Simulation summary

Within PBE, a (111) film of PtNi3 (about 8 Å thick, with Fe for the outermost Pt) is found to have a mean distance to the nearest neighbour of 2.498 Å, a height between the outermost atoms of 6.176 Å and a distance from a replaced site to the nearest atom of the rest of the film of 2.484 Å.

Mo substituting for W in D019 WCo3 (space group P63/mmc) (1 in 6) was studied in MACE-MPA-0 (machine-learned potential), where its substitution energy equals 0.16 eV.

Within PET-OMAD-S (machine-learned potential), a (010)-oriented surface of Ga3PAs2 (space group #44) (12.0 Å film) is found to have a surface energy of 0.66 J/m2.

Experimentally, PbS (Fm-3m) has a band gap of 0.4 eV (galena). Within HSEsol, galena (PbS) (space group Fm-3m) is found to have a computed band gap of 0.65 eV.

The (010) surface of TiWAl4 (space group Amm2) (3.9 Å film) was studied in r2SCAN+SOC, where its density of states within about 0.2 eV of the Fermi level equals 0.733 states/eV per atom.

A V_Ge[0] center (next to 4 Si) in Si4Ge3Sn (space group #156) (32-atom cell) was studied in PBEsol, where its mean outward shift of the defect site's first shell of neighbours equals -0.182 Å and its largest shift of a host atom equals 0.381 Å.

Within PBE, a B_C center (site 2 of 5) in Hf2NbTi2C5 (space group #160) (20% B) (remark: doubtful) is found to have a density of states within about 0.4 eV of the Fermi level of 0.273 states/eV per atom.

A V_S[0] center (site 1 of 3) in Mo2S3Te (space group #156) (24-atom cell, from the pure elements) was studied in LDA (remark: doubtful: it includes the strain energy of another functional's geometry), where its formation energy equals 3.70 eV.

rock-salt TiC (space group Fm-3m) was studied in PBEsol, where its density of states within about 0.2 eV of the Fermi level equals 0.153 states/eV per atom and its mean Fermi velocity equals 5.592 10⁵ m/s.

SnGeO4 (space group #109) was studied in LDA (remark: doubtful: it includes the strain energy of another functional's geometry), where its formation energy equals -1.97 eV/atom.

Within r2SCAN+rVV10, a Na_K center in K2PdCl4 (space group #123) (1 in 8) is found to have a substitution energy of 0.64 eV.

Within PBEsol, a V_Ge[0] center (site 2 of 2) in GeSi2N4 (space group #6) (28-atom cell) is found to have a net spin moment of the cell of 3.999 μB.

When bulk Ca2InN (Cmcm) is measured, the band gap is 0 eV (a metal, no gap). Within PBE, the (001) surface of Ca2InN (space group Cmcm) (12.5 Å film) is found to have a computed band gap of 0.00 eV.

In the lab, bulk HfO2 (monoclinic, P21/c) shows a band gap of 6.0 eV (approximate). A (001)-oriented surface of m-HfO2 (10.3 Å film) was studied in HSE06@PBE, where its computed band gap equals 5.56 eV.

Sc2InGaAl2N6 (space group C2) was studied in PBE, where its formation energy equals -0.87 eV/atom.

BaSrTiZrO6 (space group F-43m) was studied in LAK, where its computed widest gap near the Fermi level equals 3.046 eV and its computed gap between filled and empty levels equals 3.046 eV.

Within PBEsol+D3, a sheet of Sb2Se3 (space group #62) (1 layer) (remark: doubtful) is found to have a hole mass (harmonic mean over directions) of 0.523 m_e.

The (11-20) surface of ZnSnTe3 (space group R3m) (6.3 Å film) was studied in MACE-MPA-0 (machine-learned potential), where its surface energy equals 0.16 J/m2.

Within PBEsol, MgPbTi2O6 (space group #107) is found to have a volume of 12.8 Å³/atom.

Within r2SCAN+D3(BJ), a Si_P center (site 1 of 3) in a sheet of GeP (1 in 18) (remark: doubtful: it includes the strain energy of another functional's geometry) is found to have a substitution energy of 1.58 eV.

Within WC, a (001)-oriented surface of WMo2 (space group #69) (6.7 Å film) is found to have a density of states within about 0.2 eV of the Fermi level of 0.969 states/eV per atom.

A (11-20)-oriented surface of CdAs2O6 (space group #162) (9.8 Å film) was studied in HSE06@PBE, where its computed smallest direct gap equals 3.150 eV.

A V_S[0] center (next to 3 Hf) in HfZrS4 (space group #164) (under +1.5% of biaxial strain in the (0001) plane, 24-atom cell, from the pure elements) was studied in SevenNet-l3i5+D3(BJ) (machine-learned potential), where its formation energy equals 3.78 eV.

Within LDA, a neutral F interstitial in stishovite (SiO2) (space group P42/mnm) (24-atom cell, Si-rich) (remark: doubtful: it includes the strain energy of another functional's geometry) is found to have a formation energy of 4.85 eV.